Simulation summary

formula  symmetry  system  expt.  theory  remark  theoretical energy band gap [eV]
AuCuIn4  P4/mmm  (101) surface, 11.1 Å film  -  r²SCAN+D4  -  0.00
SnSi3  Cm  -  -  hybrid DFT (HSE06)  -  0.65
TiTaAl  P63/mmc  (10-10) surface, 15.8 Å film  -  DFT (r2SCAN)  -  0.00
MnFeS$_3$ (100)  P2$_1$/m  thickness t = 11.1 Å  -  hybrid DFT (HSE06)  -  0.00
SnGe$_7$C$_2$ (100)  I-4m2  thickness t = 3.7 Å  -  DFT-PBEsol  -  0.00
Sc$_4$TiN$_4$ (100)  I4/m  thickness t = 10.4 Å  -  HISS  -  0.00
Y$_2$SnTe$_4$ (001)  C2/m  thickness t = 20.3 Å  -  hybrid DFT (HSE06)  -  1.00
Tl$_2$ZnF$_4$ (100)  I4/mmm  thickness t = 10.3 Å  -  hybrid DFT (HSE06)  -  4.30
MgZrSb2  P-3m1  (10-10) surface, 14.1 Å film  -  optB86b-vdW  -  0.00
FeCN$_2$ (11-20)  P6$_3$/mmc  thickness t = 4.6 Å  -  hybrid DFT (HSE06)  not the ground state; doubtful  1.81
Nb$_2$VCr$_{21}$  C2/m  -  -  hybrid DFT (HSE06)  -  0.00
V$_2$RhGa  I4/mmm  -  -  DFT-PBEsol  -  0.00
Ag$_2$Al$_2$SSe$_3$ (100)  C2  thickness t = 10.8 Å  -  hybrid DFT (HSE06)  -  2.68
Y$_4$BSe$_3$  Cmmm  -  -  hybrid DFT (HSE06)  -  0.00
SrNi$_4$Sn$_2$  I4/mcm  -  -  hybrid DFT (HSE06)  -  0.00
MgScCu2Ga2  P-3m1  (11-20) surface, 6.4 Å film  -  DFT (LDA)  -  0.00
WAu  Pm-3m  -  -  optB88-vdW  -  0.00
MgLaPd$_4$In$_2$ (11-20)  R-3m  thickness t = 9.1 Å  -  hybrid DFT (HSE06)  -  0.00
Rb$_4$SSe (11-20)  R-3m  thickness t = 5.5 Å  -  hybrid DFT (HSE06)  -  2.29
Sc$_4$STe$_5$ (010)  C2/m  thickness t = 7.8 Å  -  HSE03  -  0.64
SrIn2Ge2O8  P-3  -  -  HLE17  -  3.11
arsenopyrite-type FeAsSe (001)  -  thickness t = 10.8 Å  bulk FeAsSe (P21/c): band gap = 0.6 eV (Arrhenius slope of resistivity)  HISS  -  1.82
V$_2$Ni$_{13}$ (100)  P-1  thickness t = 8.5 Å  -  hybrid DFT (HSE06)  -  0.00
MgScZr$_2$ (110)  Pmm2  thickness t = 10.3 Å  -  HISS  -  0.00
BeZn$_3$Se$_4$ (100)  I-42m  thickness t = 8.3 Å  -  hybrid DFT (HSE06)  -  1.80
Ag$_2$SnS$_2$Se (100)  Cmc2$_1$  thickness t = 6.1 Å  -  HISS+SOC  -  3.08
Mo$_5$S$_7$SeTe$_2$  Cm  -  -  HSE06+D3(BJ)  -  1.29
Mg$_6$PtAg$_2$ (10-11)  P-3m1  thickness t = 14.7 Å  -  HSE12s  -  0.00
TaNbMo$_2$ (010)  Cmm2  thickness t = 11.4 Å  -  HSE12s+SOC  -  0.00
BaCaSb  P4/nmm  (001) surface, 17.6 Å film  -  HSE12s  -  0.00
NaO  P-6m2  -  -  DFT (r2SCAN)  -  2.11
Ba$_2$TiSnO$_6$  Fm-3m  -  -  DD-RSH-CAM  doubtful: the step to a band edge, which was taken from another method's bands, may not hold here  6.15